Computed values

CdCl2-type nickel chloride [R-3m] was studied in GGA-PBE, where its max. atomic spin moment ms equals 1.476 μ_B. Experiment gives it an ordered moment of 2.11 μB (CdCl2 type, for Ni). Ni2Li3SbO6 [C2/m] (using the Li3Zn2SbO6 cell parameters) was studied in DFT-LDA, where its max. atomic spin moment ms equals 1.483 μ_B. In experiments on Ni2Li3SbO6 (C2/m), the ordered moment is 1.62 μB (for Ni, at a low temperature, by neutron diffraction, on a powder). strontium manganite [P6_3/mmc] (FM spin arrangement) was studied in GGA-PBE, where its max. atomic spin moment ms equals 2.435 μ_B. As measured, SrMnO3 (Pm-3m) has an ordered moment of 2.6 μB (for Mn, 77 K, neutron diffraction). A sheet of chromium triiodide (ε_biax = +3% in plane) was studied in WC, where its max. atomic spin moment ms equals 2.805 μ_B. Sr2RuSnO6 [I4/m] was studied in r2SCAN meta-GGA (remark: not the ground state), where its max. atomic spin moment ms equals 1.534 μ_B. Ni2AuLi3O4 [Fddd] was studied in r2SCAN meta-GGA, where its max. atomic spin moment ms equals 1.400 μ_B. Nb2FeAlBa4O12 [Amm2] (+1.5% axial strain in the [010] direction) was studied in HSE06 hybrid DFT, where its max. atomic spin moment ms equals 4.197 μ_B. Within rev-vdW-DF2+U, cubic potassium manganese fluoride (magnetic moments reversed on every other (111) plane) is found to have a max. atomic spin moment ms of 4.648 μ_B. In experiments on KMnF3 (perovskite, Pm-3m), the ordered moment is 5.1 μB (for Mn, neutron diffraction).